B1WC predicts that delafossite ScCuO2 in R-3m (+4.5% biaxial strain in the (0001) plane, other dimensions held) has a theoretical bandgap energy of 3.61 eV. Measurements on unstrained ScCuO2 (3-layer polytype, R-3m) find an optical gap of 3.88 eV (powder, UV-vis absorption spectra).
r2SCAN+SOC gives PtNi3Rh4Ge4 in P-43m, No. 215 (at 3 GPa) an average volume per atom of 14.5 Å³ per atom.
DFT-r2SCAN predicts that CdPbAs2 in I-42d (on the lattice of CdGeAs2) has a mean nearest-neighbour distance of 2.525 Å and a mean bond length between the Pb site and its 4 nearest neighbours of 2.580 Å.
DFT-r2SCAN gives PtPd2NiGe4 in Pm a lattice constant a of 5.657 Å, a b-axis lattice constant of 3.593 Å, a cell parameter along the c axis of 6.122 Å, a volumetric mass density of 10.11 g cm⁻³, a mean nearest-neighbour distance of 2.445 Å and a β (conventional cell) of 90.16 degrees.